Calculated properties

B4 ZnO (+1.5% shear strain between [11-20] and [1-100]) was studied in PET-MAD-S 1.6 (machine-learned potential), where its strain energy Es equals 0.336 meV per atom and its stress in shear equals 0.596 GPa. Cd4Hg3Se3Te4 (R3m) was studied in Stillinger-Weber (force field) (remark: without LO-TO splitting), where its top zone-centre optical mode equals 243 cm⁻¹. Within PBEsol, Pt3CuAl2 (P3m1) (on the lattice of Ni3CuAl2) is found to have an elastic stiffness coefficient c33 of 729.7 GPa, an elastic stiffness coefficient c44 of 124.7 GPa, a Poisson's ratio νH in the Hill approximation of 0.359, a longitudinal sound velocity vl (polycrystalline) of 6.308 km/s, a polycrystalline transverse sound velocity of 2.957 km/s and a Debye characteristic temperature from elastic data of 435.9 K. Within r2SCAN, MoCr5AlGa (Pmm2) (+2.4% biaxial strain in the (001) plane) is found to have a cell volume per atom of 12.8 Å³/atom. CrB-type ScSi (Cmcm) (at 8 GPa) was studied in MS1, where its cell volume per atom equals 17.1 Å³/atom. Within HSE06+D3, C4H5N3O2 (P1) (at 3 GPa) is found to have a calculated Eg (direct) of 3.039 eV. SnSi2O6 (C222) (P2 order with 33% unlike pairs) was studied in PBEsol, where its cell volume per atom equals 16.0 Å³/atom. FeNiSi (P63/mmc) was studied in PBEsol (remark: without LO-TO splitting), where its top zone-centre optical mode equals 400 cm⁻¹. Within r2SCAN+D3(BJ), C10Br8 (P21/c) is found to have a cell volume per atom of 21.4 Å³/atom. In the lab, C10Br8 (Pbcn) shows a volume of 20.44 Å³/atom (100 K, diffraction). ScHfBi (I4/mmm) was studied in r2SCAN, where its crystal density equals 10.04 g/cm^3, its average distance from each atom to its closest neighbor equals 3.003 Å, its a equals 4.213 Å, its cell parameter along the c axis equals 16.12 Å and its mean distance between the hafnium site and the 12 closest atoms equals 3.185 Å. Within WC, TiGe2 (I4/mmm) (on the lattice of MoGe2) is found to have a calculated bandgap of 0.00 eV. As measured, unstrained TiGe2 (Fddd) has a band gap of 0 eV (metallic, no gap). Sn2FeTe2F2 (P-4m2) was studied in PBEsol, where its a equals 4.119 Å, its cell parameter along the c axis equals 8.809 Å, its crystal density equals 6.517 g/cm^3 and its average distance from each atom to its closest neighbor equals 2.508 Å. chalcopyrite AgGaS2 (I-42d) (+1.6% biaxial strain in the (110) plane, other dimensions held) was studied in HSE06 (remark: doubtful: two programs disagree under PBEsol), where its strain energy Es equals 4.595 meV per atom. AgCu4Sn (F-43m) was studied in LDA, where its cell volume per atom equals 13.4 Å³/atom. TaNi (Pnma) was studied in r2SCAN, where its density of electronic states g(E) within roughly 0.2 eV on either side of the Fermi level equals 0.707 states/eV per atom. Within r2SCAN, BaCa4Te3Se2 (Cm) (-1.2% biaxial strain in the (010) plane) (remark: doubtful) is found to have a CBM effective mass of 0.39 m0. ScTa2Ga4 (I4/mmm) (+0.75% biaxial strain in the (001) plane) was studied in r2SCAN, where its a equals 6.649 Å, its cell parameter along the c axis equals 5.475 Å, its crystal density equals 9.408 g/cm^3, its average distance from each atom to its closest neighbor equals 2.697 Å, its smallest first-neighbour distance of gallium equals 2.642 Å and its maximum first-shell bond length around gallium equals 2.903 Å. Within LMBJ, PbMgSeTe (Pmn21) is found to have a CBM effective mass of 0.31 m0. Within MACE-MPA-0 (machine-learned potential), Na2ScInCl6 (R3) (+2.25% uniaxial strain along [1-100]) is found to have a cell volume per atom of 28.6 Å³/atom. Cd2Hf3O8 (C2/m) was studied in PBEsol, where its cell volume per atom equals 13.8 Å³/atom. Within r2SCAN, NbCr3Al2C2 (P3m1) (-3% biaxial strain in the (0001) plane, other dimensions held) is found to have a calculated bandgap of 0.00 eV. Within MACE-MPA-0 (machine-learned potential), SnWO5 (C2) (+3% uniaxial strain along [010]) is found to have a strain energy Es of 4.535 meV per atom and a σ (uniaxial, tension positive) of 3.886 GPa. Sc2Se3 (Fddd) was studied in HSEsol, where its calculated Eg (direct) equals 1.418 eV. Measurements on it find a band gap of 2.13 eV. Within r2SCAN+D3(BJ), CS2 (Pbcn) (remark: doubtful) is found to have a CBM effective mass of 1.36 m0.